First-principles data

## ZrNiGe2 (P4/nmm)
GGA-PBEsol results
bulk modulus B: 134 GPa

## TiNiCuIn (F-43m)
PET-OMat-S (machine-learned potential) results
ΔE_f: -0.3 eV/atom

## TaV2MoP4 (Pmm2, orthorhombic)
HSE results
theoretical E_gap: 0.0 eV

## manganese selenogallate (I-4, tetragonal), biaxially strained by -1.2% in the (001) plane
PET-OMat-S (machine-learned potential) results
remark: without LO-TO splitting
top zone-centre optical mode: 233 cm-1
experiment: unstrained MnGa2Se4 (I-4): highest zone-centre phonon = 255.3 cm⁻¹ (single crystal, 295 K, polarised Raman)